First-principles data

r²SCAN predicts that LiBO2 (space group Pmc21) has a volume per atom of 7.2 Å³ per atom. In experiments on LiBO2 (P21/c), the volume is 9.26 Å³/atom (diffraction).
GGA-PBE predicts that ZnIn2S4 (space group Cm) has a net magnetic moment μ of 0.00 μ_B/atom.
r²SCAN gives U3BiN (space group Pm-3m) (remark: the magnetic order is undecided) a highest magnetic moment on any atom of 2.29 μ_B, a magnetisation μ0M of 1.10 T, an absolute spin polarisation at the Fermi level of 67 % and an energy by which FM order is favored over the best competing order of 0.2 meV per magnetic atom.
r2SCAN+rVV10 gives CoMoTeO6 (space group P21212) a mass density of 5.47 g/cc, a decomposition energy (negative if stable) of 23 meV per atom and an energy of cohesion of 5.00 eV atom⁻¹.